First-principles data

At the PET-OMat-S (machine-learned potential) level, w-boron nitride (P6$_3$mc) (under biaxial strain of +2% in the (10$\bar{1}$0) plane) shows an average volume per atom of 6.2 Å^3/atom. As measured, unstrained BN (F-43m) has a volume of 5.91 Å³/atom (diffraction).
According to GGA-PBE, tetragonal HfZrSi$_2$O$_8$ (I$\bar{4}$m2) has an effective mass of electrons of 2.00 m_0.
According to PET-OMAD-S (machine-learned potential), tetragonal RbLiI$_2$ (P4/mmm) has an average volume per atom of 39.8 Å^3/atom.
According to GGA-PBEsol, 2H-zinc monoselenide has an energy relative to zinc blende of 4.08 meV atom⁻¹.